DFT results

We ran r²SCAN on Zr2CSn MAX phase (P63/mmc) and found that its volume is 18 Å³/atom. When FeB-type TiSi (Pnma) (+1% uniaxial strain along [001]) is calculated with r²SCAN, the volume is 15 Å³/atom. When AgNa₃O (Pm3̄m) (-2.4% biaxial strain in the (001) plane) is calculated with r²SCAN, the energy relative to the unstrained cell is 5.684 meV/atom and the mean in-plane stress, positive in tension is -2.099 GPa. When spinel Sn₃N₄ (at 3 GPa) is calculated with r²SCAN, the lattice constant a is 9.000 Å, the density is 7.511 g/cm³, the mean distance to the nearest neighbour is 2.111 Å, the shortest distance from N to its first shell of neighbours is 2.086 Å, the longest distance from N to its first shell of neighbours is 2.174 Å and the change in volume is -1.531 %. When Sn3N4 (Fd-3m) at ambient pressure is measured, a = 9.033 Å (powder X-ray diffraction). When Sn3N4 (γ, spinel, Fd-3m) at ambient pressure is measured, the density is 7.42 g/cm³. When ScCl₃ (R3̄) (+4.5% biaxial strain in the (0001) plane) is calculated with PBE+D3(BJ) (remark: doubtful), the hole mass (harmonic mean over directions) is 1.354 m_e and the energy relative to the unstrained cell is 17.55 meV/atom. When ScInGe₂Al₂O₈ (Pm) (at 3 GPa) is calculated with PBE, the density is 4.897 g/cm³, the mean distance to the nearest neighbour is 1.976 Å and the mean distance from the Ge site to its 4 nearest neighbours is 2.296 Å. When NbTaHfC₃ (P3m1) is calculated with PBEsol, the volume is 11 Å³/atom. We ran PBEsol on WTaZrC₃ (P3m1) and found that its density of states within about 0.4 eV of the Fermi level is 0.327 states/eV per atom. When Mg2Cu (Fddd) is calculated with PET-OMat-S (machine-learned potential), the volume is 18 Å³/atom. As measured, Mg2Cu (Fddd) has a volume of 18.22 Å³/atom (diffraction). We ran PBE on Ge₃Si₃N₈ (Pm) (+2.4% biaxial strain in the (100) plane, other dimensions held) (remark: doubtful) and found that its energy relative to the unstrained cell is 18.01 meV/atom. We ran PBE on GaScMgO₄ (R3m) (+3% uniaxial strain along [0001]) and found that its lattice constant a is 3.302 Å, its lattice constant c is 26.06 Å, its density is 4.108 g/cm³, its mean distance to the nearest neighbour is 1.998 Å, its shortest distance from Mg to its first shell of neighbours is 1.986 Å and its longest distance from Mg to its first shell of neighbours is 2.036 Å. When tetragonal HfO₂ is calculated with revPBE (remark: doubtful: it includes the strain energy of another functional's geometry), the energy of formation is -3.3 eV/atom. Experimentally, HfO2 (phase not stated) has a formation enthalpy of -1140 kJ/mol (298 K). When AlKF₄ (Cmmm) is calculated with SevenNet-0+D3(BJ) (machine-learned potential), the energy of formation is -3.3 eV/atom. When Zr₁₀SiAsSb₆ (P3̄1m) (-1% uniaxial strain along [0001]) is calculated with LDA, the volume is 20 Å³/atom. When WNi₂CoO₆ (R3) is calculated with HSE03, the largest spin moment on one atom is 2.665 μB. When PbRuSb2 (R3m) (at 4 GPa) is calculated with PW91, the computed band gap is 0.0 eV. We ran PBEsol on ScGeSe₂I (I4̄m2) and found that its volume is 29 Å³/atom. We ran SCAN on Hf₂PbBaO₆ (P4/mmm) (remark: doubtful: it includes the strain energy of another functional's geometry) and found that its energy of formation is -3.3 eV/atom. We ran PBE on PbZrSn₂O₆ (P4/mmm) (remark: doubtful) and found that its computed band gap is 1.4 eV. When TaLuO₄ (Cmmm) is calculated with WC, the energy of formation is -3.3 eV/atom. When rhombohedral Bi (-0.5% biaxial strain in the (0001) plane) is calculated with PBEsol, the lowest optical phonon at the zone centre (negative if imaginary) is 67.81 cm⁻¹. We ran PET-OMat-S (machine-learned potential) on Co₂Cu₂PAs (P4mm) (remark: without LO-TO splitting) and found that its top optical phonon is 409 cm-1. We ran rev-vdW-DF2 on Si₂O₃H₂ (R3̄) (-1.2% uniaxial strain along [0001]) and found that its energy relative to the unstrained cell is 0.125 meV/atom and its uniaxial stress, positive in tension is -0.129 GPa. When cubic Laves phase NaAu₂ is calculated with revPBE, the volume is 22 Å³/atom. As measured, it has a volume of 20.16 Å³/atom (diffraction). We ran PBE0 on Mg2Si (Fm-3m) and found that its computed band gap is 1.2 eV. In experiments on Mg2Si (Fm-3m), the band gap is 0.77 eV (cubic). When InSc₃N₄ (Pmmm) is calculated with PBE (remark: doubtful), the static permittivity is 58. When V₃In₃N₈ (P6̄) is calculated with PET-OMat-S (machine-learned potential), the shear modulus (Hill average) is 18.97 GPa, the Young's modulus (Hill average) is 53.69 GPa, the elastic constant C11 is 122.7 GPa, the elastic constant C12 is 101.8 GPa, the elastic constant C13 is 74.18 GPa and the elastic constant C33 is 216.1 GPa. When AlGa₃N₂P₂ (Cmm2) is calculated with PBEsol, the lowest optical phonon at the zone centre (negative if imaginary) is 121.3 cm⁻¹. We ran PBE on ErCoGe (Pnma) and found that its energy of formation is -0.7 eV/atom. We ran LDA on Mo2SSe3 (P-3m1) (+1.5% biaxial strain in the (0001) plane) and found that its volume is 19 Å³/atom. When Cs2BiAsO4 (C2) is calculated with PBE, the volume is 25 Å³/atom. When TiMoAl2 (Amm2) is calculated with EAM (force field), the lowest optical phonon at the zone centre (negative if imaginary) is 24.06 cm⁻¹.